YGa3N4 [Amm2, No. 38]
functional: revTPSS
average electron effective mass: 0.13 m₀

AlCl3, two-dimensional crystal, ε_biax = +2% in plane
functional: PBE0@PBE
ionization potential (IP): 9.41 eV

ZrCaO2Se [P4/mmm, No. 123]
functional: PBEsol
formation energy: -2.54 eV atom⁻¹

Ca3CTe [Pm-3m, No. 221]
functional: TPSS
formation energy: -0.66 eV atom⁻¹

Al, under 4 GPa
functional: r2SCAN
density of states within about 0.2 eV of the Fermi energy: 0.341 states/eV per atom
mean Fermi speed: 15.32 10⁵ m/s
direction-averaged ωp: 12.37 eV
ρ × λ (directional average): 5.386 10⁻¹⁶ Ω m²
experiment: Al (Fm-3m) at ambient pressure: plasma energy = 14.76 eV (Drude fit to measurements, epsilon infinity taken as 1), product of resistivity and mean free path = 7.6 10⁻¹⁶ Ω m² (single crystal, by Fuchs' model, residual resistivity against thickness)

InNi2Sc2 [P4/mbm, No. 127]
functional: PBE
density of states within about 0.2 eV of the Fermi energy: 0.631 states/eV per atom

InS [P63/mmc, No. 194], fixed InSe cell
functional: LDA (VWN)
calculated VBM–CBM gap: 0.24 eV
experiment: unstrained InS (Pnnm): band gap = 1.9 eV (single crystal, 300 K, optical measurements)

4H-ZnS [P63mc, No. 186], P63mc before relaxation
functional: PET-OMAD-S (machine-learned potential)
formation energy: -0.83 eV atom⁻¹
experiment: ZnS (sphalerite, F-43m): formation enthalpy = -202.92 kJ/mol (298.15 K)

MoCrN2 [P4/mmm, No. 123]
functional: WC
density of states within about 0.2 eV of the Fermi energy: 0.743 states/eV per atom
mean Fermi speed: 3.659 10⁵ m/s
spin polarisation of the electronic states near the Fermi level: 10.41 %
largest atomic spin magnetic moment: 2.184 Bohr magnetons

Ga3P2Sb [P3m1, No. 156]
functional: PBEsol
atomic volume: 22.7 Å³/atom

SnGeSi4N8 [Pm, No. 6], under biaxial strain of +1% in the (001) plane
functional: MACE-MPA-0 (machine-learned potential)
atomic volume: 12.1 Å³/atom

CuMgO2 [P-6m2]
functional: MACE-MPA-0 (machine-learned potential)
atomic volume: 11.2 Å³/atom